Computed values

With r2SCAN+rVV10, we obtain for ordered BiGa0.5Al0.5O3 (Pm) a magnetization M of 0.00 μB per atom.
Calculations on FeO (P-1) with r2SCAN+U yield an average volume per atom of 22.0 Å3/atom. When FeO (R-3m) is measured, the volume is 10.04 Å³/atom (12 K, diffraction).
Calculations on Rb3MnO3 (P-1) with r²SCAN yield a ρ of 4.22 g/cm3 and an E_coh of 3.66 eV/atom.
Calculations on Sr5Mn2Sn2Te3 (I4/mmm) with r²SCAN yield an E_form of -1.27 eV/atom.